First-principles data

crystal & symmetry & case & theory & remark & result & measured \\
\hline
H & Pa-3 & at 2 GPa & r²SCAN+D3(BJ) & without LO-TO splitting & highest optical phonon frequency at Γ 4418 1/cm & H2 (P63/mmc) at ambient pressure: highest zone-centre phonon 4150 cm⁻¹ (coherent Raman spectroscopy of the Q1(0) vibron) \\
orthorhombic Ca2IrCuN2 & Pmmm, #47 & - & DFT-r2SCAN & - & DOS within ~0.2 eV of EF 0.268 states/eV per atom & - \\
rhombohedral Sr2MgAl & R3m, #160 & - & DFT-PBEsol & - & θD^el 200.9 K & - \\
monoclinic MgZn3Se2Te2 & Pm, #6 & cell parameters taken from CdZn3Se2Te2 & DFT-HSE06 & without LO-TO splitting & highest optical phonon frequency at Γ 269 1/cm & - \\
trigonal BaVAsO6 & P312, #149 & - & DFT-HSE06 & - & calculated band-gap energy 2.93 eV & - \\
rhombohedral KAg2YCl6 & R-3, #148 & - & PET-MAD-S 1.6 (machine-learned potential) & - & E_f -1.79 eV/atom & - \\
rhombohedral LaNiCuGa & R3m, #160 & +1.5% [1-100] uniaxial strain & HSE03 & - & volume per atom 19.2 Å³ per atom & - \\
tetragonal Mg5ZnO6 & P4/mmm, #123 & under 1.5 GPa pressure & DFT-HSE06 & - & calculated lowest direct bandgap 5.616 eV & - \\
orthorhombic Cd2HgZnS4 & Amm2, #38 & - & Stillinger-Weber (force field) & without LO-TO splitting & highest optical phonon frequency at Γ 422 1/cm & - \\
trigonal Sn2Ge4SeTe5 & P3m1, #156 & - & HISS & - & volume per atom 28.8 Å³ per atom & - \\
orthorhombic CaVO3 & Cmcm, #63 & - & DFT (LDA) & - & E_f -2.94 eV/atom & - \\
cubic CaAgRhH6 & F-43m, #216 & - & MS2 & - & volume per atom 9.5 Å³ per atom & - \\
BeZnSnPbBi4 & I-4 & - & vdW-DF2 & - & volume per atom 37.8 Å³ per atom & - \\
tetragonal IrPtSn4 & P4/mmm, #123 & - & TM & doubtful & alloy formation enthalpy from the Fm-3m parent compounds PtSn2 and IrSn2 -30.19 meV atom⁻¹ & - \\
HgZn3SeTe3 & P3m1 & - & PET-OMat-S (machine-learned potential) & - & minimum optical phonon frequency ω_min at the Γ point (imaginary modes negative) 20.62 1/cm & - \\
rhombohedral SrPd2In & R-3m, #166 & - & DFT-PBEsol & - & electrical resistivity at 300 K 9.7 uOhm cm & - \\
tetragonal CaFeCoP2 & I-4m2, #119 & - & optB88-vdW+U & doubtful: it relaxed to a cell whose proportions differ from the given one's by over 8% & volume per atom 14.9 Å³ per atom & - \\
tetragonal TaPt & P4/nmm, #129 & -3% equibiaxial strain in (100) & DFT-r2SCAN & without LO-TO splitting & highest optical phonon frequency at Γ 187 1/cm & - \\
rhombohedral Au2PdSn & R3m, #160 & - & HSE03 & - & DOS within ~0.2 eV of EF 0.336 states/eV per atom; average electron speed at the Fermi level 9.605 10⁵ m/s & - \\
tetragonal Al4Pb & I4/m, #87 & - & SOGGA & - & volume per atom 19.3 Å³ per atom & - \\
PtAu2Al & I-4m2 & - & DFT-HSE06 & - & E_f -0.42 eV/atom & - \\
monoclinic Sn2TiSe4Te2 & C2/m, #12 & - & SCAN+rVV10 & - & volume per atom 27.3 Å³ per atom & - \\
orthorhombic HfSnO4 & Cmmm, #65 & -1.5% equibiaxial strain in (100) & PBEsol on HSE06 bands + spin-orbit coupling & - & electron mobility averaged over all directions at 300 K 172.0 cm² V⁻¹ s⁻¹; average electron mobility in the strained plane at 300 K 173.7 cm² V⁻¹ s⁻¹; electron mobility perpendicular to the strained plane at 300 K 168.8 cm² V⁻¹ s⁻¹ & - \\
trigonal BeZn3S4 & P3m1, #156 & - & PET-OMAD-S+D3(BJ) (machine-learned potential) & - & minimum optical phonon frequency ω_min at the Γ point (imaginary modes negative) 58.18 1/cm; directionally averaged lattice thermal conductivity κL at 300 K 26.02 W/m·K; 300 K lattice thermal conductivity (LTC) transverse to the c axis 28.45 W/m·K; κL,c(300 K) 21.17 W/m·K; isotropic average of the lattice thermal conductivity tensor at 300 K in the absence of isotopic disorder 27.97 W/m·K & - \\
trigonal TaZr3Ti2N6 & P-3m1, #164 & - & HSE12 & - & calculated band-gap energy 0.00 eV & - \\
rhombohedral Nb3WS8 & R-3m, #166 & - & SevenNet-0 (machine-learned potential) & doubtful: it includes the strain energy of another functional's geometry & alloy formation enthalpy from the R-3m parent compounds NbS2 and WS2 3.590 meV atom⁻¹ & - \\
monoclinic Cs2Na3H5 & C2/m, #12 & - & DFT-r2SCAN & - & E_f -0.24 eV/atom & - \\
orthorhombic Li2TiSe3 & Imm2, #44 & - & MACE-MPA-0 (machine-learned potential) & - & E_f -1.12 eV/atom & - \\
orthorhombic Al3N2P & Imm2, #44 & +1.6% equibiaxial strain in (001) & DFT-PBEsol & - & minimum optical phonon frequency ω_min at the Γ point (imaginary modes negative) 185.1 1/cm & - \\
tetragonal Zr2Si2TeSe & P4mm, #99 & - & PET-MAD-S 1.6 (machine-learned potential) & - & G_Hill 41.30 GPa; E_Hill 96.08 GPa; elastic constant C11 175.2 GPa; elastic constant C12 49.40 GPa; elastic constant C13 28.15 GPa; elastic constant C33 29.43 GPa & - \\
trigonal Mn6N & P-31m, #162 & - & DFT-HSE06 & - & compression modulus 347 GPa & - \\
orthorhombic Ti2VSi3 & Amm2, #38 & -1.6% equibiaxial strain in (100) & PET-OMat-S (machine-learned potential) & - & ΔE vs. the undeformed cell 3.396 meV atom⁻¹; average of the two in-plane principal stresses (tension taken as positive) -2.600 GPa & - \\